Simulation summary

| Crystal | Space group | experimental value | Method | Electron effective mass m* [mₑ] |
|---|---|---|---|---|
| Sr6MnO8 | Fm-3m, no. 225 | - | r²SCAN+U | 1.50 |
| CuBr | Fm-3m | CuBr (F-43m): electron mass = 0.21 m_e (quoted handbook value) | r²SCAN | 0.34 |
| CsRbAu2Se2 | Amm2, no. 38 | - | r²SCAN+rVV10 | 0.42 |
| Li2MgH4 | Pbam, no. 55 | - | r²SCAN | 0.47 |
| CsC3ON3 | P21/c | - | r²SCAN | 14.00 |
| Y2Mn3Sb3O14 | C2/m, no. 12 | - | r²SCAN+U | 3.30 |
| C10H8Cl2CuN2 | P-1, no. 2 | - | r²SCAN+rVV10 | 11.00 |
| RbAmI6 | P-1 | - | r²SCAN+rVV10 | 1.40 |
| NbVO5 | Pnma | - | r²SCAN | 0.77 |
| Pd(AsF6)2 | P-1, no. 2 | - | r²SCAN+rVV10 | 6.90 |
| Na2Ni(SeO4)2·2H2O | P-1, no. 2 | - | r²SCAN+U | 0.58 |
| Tl2CaSnO6 | R3, no. 146 | - | r²SCAN | 0.26 |
| Ba6Ge2NH | P21/c, no. 14 | - | r²SCAN+rVV10 | 0.74 |
| C22H28N6O8Zn | P-1 | - | r²SCAN+rVV10 | 4.00 |
| Ba3Y2WO9 | P-3m1 | - | r²SCAN | 1.20 |
| double perovskite Ba2CaMoO6 | - | - | r²SCAN | 0.96 |